cinnabar-type HgTe was studied in PBE+D3(BJ), where its calculated direct band gap equals 0.652 eV. Measurements on HgTe (F-43m) find a band gap of 0.0 eV (300 K).
Within HSE06 hybrid DFT, a thin (111)-oriented layer of Cs₂GeCl₆ (t ≈ 11 Å, outermost Cs atoms replaced with Ag) is found to have a calculated direct band gap of 2.844 eV.
A two-dimensional (2D) nanosheet of BiSb₃Se₃Te₃ in Cm (2-layer slab) was studied in HSE06@PBE, where its calculated direct band gap equals 0.700 eV.
Within HSE06@PBE, the (112̄0) face of MgZnSe₂ in P3m1 (8.2-Å-thick slab) is found to have a calculated direct band gap of 3.383 eV.
The (112̄0) face of SrCdZnAs₂ in P3m1 (4.3-Å-thick slab) was studied in HSE06@PBE, where its calculated direct band gap equals 1.668 eV.
A two-dimensional (2D) nanosheet of YSbI₆ in R3 (2-layer slab) was studied in HSE06@PBE, where its calculated direct band gap equals 3.411 eV.
Within HSE06 hybrid DFT, the (010) face of SnSi₅ in Imm2 (5.9 Å film with H-terminated surfaces) is found to have a calculated direct band gap of 1.774 eV.
Within DFT (PBEsol), the (100) face of GaAl₂Sb₃ in Imm2 (8.7-Å-thick slab) is found to have a calculated direct band gap of 0.748 eV.
The (112̄0) face of 3R-CuInO₂ (8.4-Å-thick slab) was studied in r2SCAN meta-GGA, where its calculated direct band gap equals 0.457 eV.
The (112̄0) face of A-type Y₂O₃ (11.0-Å-thick slab) was studied in r²SCAN+D3(BJ)-ATM, where its calculated direct band gap equals 3.337 eV. Experiment gives bulk Y2O3 (Ia-3) a band gap of 5.5 eV.
The (112̄0) face of C₇Si in P3m1 (6.6-Å-thick slab) was studied in HSE06 hybrid DFT (remark: doubtful: the gap is so narrow that the bands may be crossed or inverted), where its calculated direct band gap equals 0.407 eV.
Within HSE06@PBE, the (11-20) surface of MgHgZnS3 in P3m1 (7.9 Å film) is found to have a calculated direct band gap of 2.849 eV.
Within rSCAN, PtPBr in P3m1 is found to have a calculated direct band gap of 1.267 eV.
Within PBE0@PBE, MgSiO₃ ilmenite is found to have a calculated direct band gap of 8.482 eV. When MgSiO3 (enstatite, Pbca) is measured, the band gap is 8.8 eV (300 K, normal-incidence specular reflectance).
A two-dimensional (2D) nanosheet of GeBi₂Te₄ in R3̄m (layer number N = 1) was studied in HSE06 hybrid DFT, where its calculated direct band gap equals 1.482 eV. Experimentally, bulk GeBi2Te4 (R-3m) has a band gap of 0.2 eV.
Within HSE06@PBE, WMoS4 in Pmma is found to have a calculated direct band gap of 1.950 eV. Measurements on Mo0.5W0.5S2 (alloy, P63/mmc) find a smallest direct gap of 1.86 eV (300 K, A exciton transition energy, exciton binding not added).